Simulation summary

| Compound | Space group | System | experiment | Method | Remark | Computed bandgap [eV] |
|---|---|---|---|---|---|---|
| antifluorite Na2Se | #225 | - | - | HSE06@PBE | - | 2.96 |
| Ti2Cd | C2/m | - | - | HSE06 | - | 0.00 |
| tetragonal NaAgCdSnS4 | #82 | - | - | HSE06 | - | 2.02 |
| NiCu3In2 | P-3m1 | - | - | HSE06 | - | 0.00 |
| orthorhombic InS | #58 | ε_biax = -4.5% in the (010) plane | unstrained InS (Pnnm): band gap = 1.9 eV (single crystal, 300 K, optical measurements) | HSE06 | doubtful: the result may owe much to the strain of another method's geometry | 1.53 |
| CuAgZnSiSTe3 | P1 | - | - | HSE06 | - | 1.16 |
| tetragonal MgLuY | #107 | - | - | HSE06 | - | 0.00 |
| orthorhombic HfSnS4 | #65 | - | - | PBEsol | - | 0.00 |